Crystal	Space group	Case	Theory	Result	observed
Ti$_{2}$AlC MAX phase	-	Pb$_{\mathrm{Ti}}$ defect, 1 out of 16	GGA-PBEsol	density of states within about 0.4 eV of the Fermi level 0.400 states/eV per atom	-
(010)-oriented Sr$_{2}$LuNbO$_{6}$ double perovskite surface	-	11.6 Å thick	GGA-PBEsol	electron affinity 2.71 eV	-
Cs$_{2}$PdHgBr$_{6}$	I4/mmm, tetragonal	Cl$_{\mathrm{Br}}$ defect (next to 1 Pd), 1 out of 24	r2SCAN meta-GGA	substitution energy -0.23 eV	-
(100)-oriented NaAsS$_{2}$ surface	C2/c, monoclinic	13.2 Å thick	HSE03	calculated smallest direct gap 2.185 eV	bulk NaAsS2 (P21/c): band gap 2.23 eV
Hf5AlPb2	I4/mcm	(101) surface, 4.9 Å film	r2SCAN meta-GGA	density of states within about 0.2 eV of the Fermi level 0.981 states/eV per atom	-
Ta$_{3}$GeSi$_{5}$	-	(001) thin film, thickness ≈ 13 Å, indexed as {0001} in the underlying hexagonal cell	GGA-PBEsol	work function 4.29 eV	-
(100)-oriented CaPd$_{2}$GaGe surface	P4/nmm, tetragonal	6.2 Å thick	r²SCAN+rVV10+SOC	density of states within about 0.2 eV of the Fermi level 0.648 states/eV per atom	-
MgAg2GeSe4	C2	-	DFT-LDA	mean electron mass 0.07 electron masses	-